Computed values

Sn4Ge4SeSTe6 in P-1, +1.2% biaxial strain in the (001) plane by PBEsol -> average volume per atom 27.3 Å^3/atom
SrZnTi<sub>2</sub>N<sub>4</sub> in P4mm, no. 99 by HSE06 -> average volume per atom 13.3 Å^3/atom
TmZnSn in P6<sub>3</sub>/mmc, no. 194 by r²SCAN (remark: doubtful: the cells may be in different spin or electronic states, so their differences needn't come from the stated change) -> average volume per atom 23.0 Å^3/atom
double perovskite LiLa<sub>2</sub>TaO<sub>6</sub> by MACE-MPA-0 (machine-learned potential) -> average volume per atom 13.3 Å^3/atom
ZrNi<sub>2</sub>In<sub>3</sub> in P6/mmm, no. 191 by vdW-DF2 -> average volume per atom 20.6 Å^3/atom
ordered Ge<sub>1.5</sub>Si<sub>1.5</sub>N<sub>4</sub> in P-6, no. 174 by GAM -> average volume per atom 11.5 Å^3/atom
Zr3Fe2Cu in P4/mmm by EAM (force field) -> average volume per atom 15.8 Å^3/atom
Rb<sub>3</sub>MnO<sub>4</sub> in I-42m, no. 121, external pressure of 0.5 GPa by HSE06 -> average volume per atom 20.8 Å^3/atom
Ir<sub>2</sub>Ni in P-3m1, no. 164, -1.5% (11-20) biaxial strain by HSE12s -> average volume per atom 12.6 Å^3/atom
SrPd<sub>5</sub>Ge<sub>2</sub> in Immm, no. 71, external pressure of 12 GPa by r²SCAN -> average volume per atom 16.5 Å^3/atom
Al<sub>3</sub>B<sub>2</sub>As<sub>5</sub> in I-4m2, no. 119 by HSE06 -> average volume per atom 18.9 Å^3/atom
NiPt<sub>2</sub>Cu<sub>3</sub> in Pmmm, no. 47 by PBEsol -> average volume per atom 12.5 Å^3/atom
BaTiP<sub>2</sub> in Cmcm, no. 63 by PBEsol -> average volume per atom 23.1 Å^3/atom
WS2 in P-6m2, at 2 GPa by r2SCAN+D3(BJ) -> average volume per atom 17.8 Å^3/atom; vs experiment: WS2 (R3m) at ambient pressure: volume 17.74 Å³/atom (diffraction)
CdBe<sub>4</sub>S<sub>2</sub>Se<sub>3</sub> in I-4m2, no. 119 by r²SCAN -> average volume per atom 18.0 Å^3/atom
Ni<sub>2</sub>Pd<sub>2</sub>Cu in Cmcm, no. 63 by PBEsol -> average volume per atom 12.4 Å^3/atom
NbCr<sub>3</sub>C<sub>4</sub> in Fmm2, no. 42 by PET-OMat-S (machine-learned potential) -> average volume per atom 9.1 Å^3/atom
SrMnIn<sub>3</sub> in Pm-3m, no. 221 by SevenNet-l3i5 (machine-learned potential) -> average volume per atom 27.5 Å^3/atom
La2Ir3CuTl4 in P-4m2 by optPBE-vdW -> average volume per atom 23.8 Å^3/atom
plutonium monosulphide in P6<sub>3</sub>/mmc, no. 194, NiAs-type starting geometry by PBEsol -> average volume per atom 21.6 Å^3/atom; vs experiment: PuS (Fm-3m): volume 21.27 Å³/atom (diffraction)
alpha-tungsten(VI) chloride, external pressure of 4.5 GPa by PET-OMat-S+D3(BJ) (machine-learned potential) -> average volume per atom 21.2 Å^3/atom; vs experiment: WCl6 (R-3) at ambient pressure: volume 25.50 Å³/atom (diffraction)
SnSSe in R3m, no. 160 by SCAN+rVV10 (remark: doubtful: it relaxed to a cell whose proportions differ from the given one's by over 8%) -> average volume per atom 23.9 Å^3/atom
GeC in P-4m2 by PET-OMAD-S (machine-learned potential) (remark: doubtful: it relaxed to a cell whose proportions differ from the given one's by over 8%) -> average volume per atom 12.2 Å^3/atom
Ba<sub>2</sub>LaTaO<sub>6</sub> in R-3, no. 148, uniaxial strain ε = -0.75% along [1-100] by HSE06 -> average volume per atom 16.1 Å^3/atom
MgAuSb in F-43m, no. 216, +1% (001) biaxial strain by r²SCAN -> average volume per atom 22.8 Å^3/atom
AgCu<sub>3</sub> in C2/m, no. 12, -1.2% (001) biaxial strain by PET-MAD-S 1.6 (machine-learned potential) -> average volume per atom 12.9 Å^3/atom
Ag<sub>2</sub>CdSiS<sub>3</sub>Te in Pm, no. 6 by r²SCAN -> average volume per atom 24.4 Å^3/atom
BAl4As4Sb in I-4m2 by PBEsol -> average volume per atom 22.1 Å^3/atom
Cr3Si-type V<sub>3</sub>Pt, external pressure of 3 GPa by TM -> average volume per atom 13.5 Å^3/atom; vs experiment: V3Pt (Pm-3n) at ambient pressure: volume 13.95 Å³/atom (diffraction)
SrPbMo<sub>2</sub>O<sub>8</sub> in I-4, no. 82, uniaxial strain ε = -1.6% along [001] by PBEsol -> average volume per atom 14.5 Å^3/atom
Ag<sub>2</sub>LiSbTe<sub>4</sub> in I-42m, no. 121 by r²SCAN -> average volume per atom 33.2 Å^3/atom
NpCuPO in P4/nmm, no. 129, uniaxial strain ε = +0.8% along [001] by PET-OMat-S (machine-learned potential) -> average volume per atom 14.6 Å^3/atom; vs experiment: unstrained NpCuPO (P4/nmm): volume 14.57 Å³/atom (100 K, diffraction)